Simulation summary

compound  space group  case  measured  functional  remark  result
WTe2  -  sheet  -  SCAN  -  electron affinity 3.63 eV
InTe  P63/mmc  at 2 GPa  InTe (Fm-3m) at ambient pressure: volume = 29.22 Å³/atom (diffraction)  PBE+D4  -  volume 33.5 Å³/atom
CdSn₃Te₄  P4̄3m, #215  -  -  DFT (LDA)  without LO-TO splitting  highest zone-center phonon frequency 136 cm-1
As₂Cr₂I₂V  C2/m, #12  +0.8% uniaxial strain parallel to [001]  -  DFT (PBEsol)  -  longest distance from As to its first shell of neighbours 2.496 Å; mean transverse strain -0.160 %
Ga₄SSe₂Te  P3m1, #156  -  -  SevenNet-l3i5+D3(BJ) (machine-learned potential)  -  bulk modulus 29 GPa
CuNbO₃  R3̄c, #167  -  -  DFT (PBE)  doubtful: it includes the strain energy of another functional's geometry  formation energy -1.89 eV/atom
FeHf₃Ni₆  P1̄, #2  -  -  DFT (PBE)  -  formation energy -0.43 eV/atom
CuGaSSe  I2₁2₁2₁, #24  -  CuGaSSe (I-42d): band gap = 2.08 eV (experimental value quoted from Samanta)  DFT (PBEsol)  -  theoretical band gap 0.41 eV
CoO₂Zn  P1, #1  in the unit cell of MnZnO₂  -  r2SCAN+rVV10  -  largest spin moment on one atom 2.424 μB
tin monoxide  Cmc2₁, #36  -  -  DFT (LDA)  doubtful: it relaxed to a cell whose proportions differ from the given one's by over 8%  hole mass (harmonic mean over directions) 0.753 m_e
rutile-type iron(II) fluoride  -  +1% uniaxial strain parallel to [001]  FeF2 (amorphous): saturation moment per atom = 1.3 μB (film, approximate; saturated at high field, below 21 K, magnetization)  DFT (PBEsol)  -  net magnetic moment 0.00 μB/atom
strontium lanthanum aluminate  I4mm, #107  -  -  DFT (PBE)  -  formation energy -3.11 eV/atom
L12 MnNi₃  Pm3̄m, #221  -  -  DFT (PBE)  without LO-TO splitting  highest zone-center phonon frequency 282 cm-1
HfO₆Ti₂  C2, #5  -  -  WC  -  theoretical smallest direct gap 3.943 eV
Fe₄InLiO₈  F4̄3m, #216  -  -  MACE-MPA-0 (machine-learned potential)  not the ground state; without LO-TO splitting  highest zone-center phonon frequency 614 cm-1
ordered W₀.₅Mo₀.₅S₃  -  two-dimensional structure  -  DFT (PBEsol)  -  mean distance to the nearest neighbour 2.243 Å; height between the outermost atoms 7.363 Å; lattice constant a 4.472 Å; lattice constant b 4.621 Å; mean distance from the S site to its first shell of neighbours 2.323 Å